Simulation summary

TiO2-II [Pbcn] was studied in PBE, where its computed smallest valence-to-conduction band gap at the same k-point equals 2.621 eV. As measured, TiO2 (anatase, I41/amd) has a smallest direct gap of 3.5 eV.

YScIn2Al2N6 [P3m1] (+1% uniaxial strain along [0001]) was studied in LDA, where its computed smallest valence-to-conduction band gap at the same k-point equals 1.755 eV.

Within PBEsol, a sheet of WMoS4 (+2% uniaxial strain in its plane, at right angles to a shortest lattice vector) is found to have a computed smallest valence-to-conduction band gap at the same k-point of 1.740 eV.

Within HSEsol, a 2D form of GaS is found to have a computed smallest valence-to-conduction band gap at the same k-point of 3.602 eV.

Pb2SnHfO6 [P4/mmm, no. 123] was studied in optB88-vdW, where its computed smallest valence-to-conduction band gap at the same k-point equals 2.562 eV.

A 2D form of HfZrSe4 was studied in r2SCAN, where its computed smallest valence-to-conduction band gap at the same k-point equals 0.860 eV.

GeS [R3m] (-3% biaxial strain in the (0001) plane) was studied in rev-vdW-DF2 (remark: doubtful: the gap is so narrow that the bands may be crossed or inverted), where its computed smallest valence-to-conduction band gap at the same k-point equals 0.355 eV. When unstrained GeS (Pnma) is measured, the smallest direct gap is 1.59 eV (single crystal, 295 K, photoreflectance).

Within HSEsol, Li5NCl2 [R-3m, no. 166] (under an applied pressure of 3 GPa) is found to have a computed smallest valence-to-conduction band gap at the same k-point of 3.417 eV.

AgAu3O2 [R-3m, no. 166] ((0001) in-plane biaxial strain of +0.75%) was studied in HSE06@PBE, where its computed smallest valence-to-conduction band gap at the same k-point equals 1.927 eV.

cubic AlP (with the lattice vectors of GaP) was studied in HSE06@PBE, where its computed smallest valence-to-conduction band gap at the same k-point equals 4.320 eV. Experiment gives unstrained AlP (F-43m) a smallest direct gap of 3.62 eV (experimental value from Madelung's handbook).

Within GFN1-xTB (tight binding), a 2D form of TiSSe is found to have a computed smallest valence-to-conduction band gap at the same k-point of 0.739 eV.

A sheet of Zr2P2ClBr (+1% biaxial strain in its plane) was studied in r2SCAN, where its computed smallest valence-to-conduction band gap at the same k-point equals 1.167 eV.

GaAlSb2 [P3m1] was studied in LDA, where its computed smallest valence-to-conduction band gap at the same k-point equals 0.235 eV.

InGaN2 [P3m1, no. 156] was studied in PBE, where its computed smallest valence-to-conduction band gap at the same k-point equals 0.355 eV. Measurements on In0.5Ga0.5N (alloy, wurtzite, P63mc) find a band gap of 1.75 eV (film, 295 K, optical absorption).

tetragonal PbTiO3 [P4mm] (+2% biaxial strain in the (001) plane, other dimensions held) was studied in GLLB-SC, where its computed smallest valence-to-conduction band gap at the same k-point equals 3.704 eV.

InGaAlAs3 [P3m1] (+1.8% shear strain between [0001] and [11-20]) was studied in revPBE+D3(BJ), where its computed smallest valence-to-conduction band gap at the same k-point equals 0.281 eV.

Ga5AlN6 [P3m1, no. 156] ((0001) in-plane biaxial strain of -1.2%) was studied in PBEsol, where its computed smallest valence-to-conduction band gap at the same k-point equals 2.180 eV.

Al4P2AsSb [Pmm2, no. 25] was studied in PBEsol, where its computed smallest valence-to-conduction band gap at the same k-point equals 0.602 eV.

Within HSE06@PBE, PAsO4 [Pnma, no. 62] ((001) in-plane biaxial strain of -0.8%) is found to have a computed smallest valence-to-conduction band gap at the same k-point of 6.389 eV.

Within HSE06@PBE, Y3AlO6 [R3, no. 146] ((0001) in-plane biaxial strain of +1.6%) is found to have a computed smallest valence-to-conduction band gap at the same k-point of 6.109 eV.

Cs2HfCl6 [Fm-3m, no. 225] (+3% biaxial strain in (110), no Poisson relaxation) was studied in PBE, where its computed smallest valence-to-conduction band gap at the same k-point equals 4.242 eV. Experiment gives unstrained Cs2HfCl6 (Fm-3m) an optical gap of 5.6 eV (powder, photoluminescence excitation maximum of the intrinsic 375 nm emission).

Within r2SCAN, CdPbSeTe [R3m, no. 160] is found to have a computed smallest valence-to-conduction band gap at the same k-point of 1.188 eV.

Within PBEsol, CdZn4Se5 [R3m, no. 160] (-1.5% biaxial strain in (0001), no Poisson relaxation) is found to have a computed smallest valence-to-conduction band gap at the same k-point of 0.828 eV. In experiments on Cd0.2Zn0.8Se (alloy, zincblende, F-43m), the band gap is 2.37 eV (film, 300 K, spectroscopic ellipsometry).

Ge3Si3N8 [C2] (+2% biaxial strain in the (010) plane) was studied in PBEsol, where its computed smallest valence-to-conduction band gap at the same k-point equals 2.598 eV.